When Ba2Ca2P2O (space group I4/mmm) is calculated with PBEsol, the bulk modulus is 53 GPa.
When CdZn3S4 (space group Amm2, no. 38) (biaxially strained by -0.8% in the (001) plane) is calculated with LDA, the energy relative to the unstrained cell is 0.775 meV/atom and the mean in-plane stress, positive in tension is -0.683 GPa.
When VOCl (Pmmn) is measured, the ordered moment is 1.3 μB (for V, roughly, at 2 K, by neutron diffraction, on a powder). When VOCl (space group C2/m) is calculated with HSE06+D3(BJ), the largest spin moment on one atom is 1.611 μB.
We ran LDA on TlNaS (space group P4/nmm, no. 129) and found that its volume is 23.1 Å³/atom.